Computed values

Na₆LiScAl₂Sn₂O₁₂ (C2/m) by r²SCAN → calculated density 4.33 g cm⁻³, E_coh 4.89 eV atom⁻¹
Ba4SrNiBi2 (Pbam) by r²SCAN+rVV10 (remark: the magnetic order is undecided) → magnetization M 0.11 Bohr magnetons per atom
In₈Se₇S₅ (Imm2) by HSE06 → computed E_g^dir 1.54 eV
Ca₇Mn₈Si₁₇O₄₈ (P1) by r²SCAN+U → V/N 11.7 Å³ per atom
ZnAl (R3̄m) by r²SCAN → V/N 15.2 Å³ per atom
NiGeSe (Pca21), (201) surface, no spin by r²SCAN → surface formation energy 0.89 J m-2
Na₄LiCu₅O₆F₂ (P2₁/m) by r²SCAN (remark: the magnetic order is undecided) → magnetization M 0.00 Bohr magnetons per atom
RhAgCdSi (F4̄3m) by r²SCAN → ΔE_f 0.04 eV atom⁻¹
ZnBeS₂ (Pmc2₁) by r²SCAN → calculated density 3.39 g cm⁻³, ΔE vs. competing phases 45 meV/atom, E_coh 3.85 eV atom⁻¹
Ba₇Ca₈AgO₁₆ (Pm) by r²SCAN → calculated density 4.91 g cm⁻³, ΔE vs. competing phases 119 meV/atom, E_coh 5.21 eV atom⁻¹
V₂O₅ (C2/m) by HSE06 → computed E_g^dir 4.00 eV [experimental value: V2O5 (Pmmn): smallest direct gap = 2.3 eV (powder, diffuse reflectance)]
MnGaO₃ (P1̄) by HSE06 → magnetization M 0.00 Bohr magnetons per atom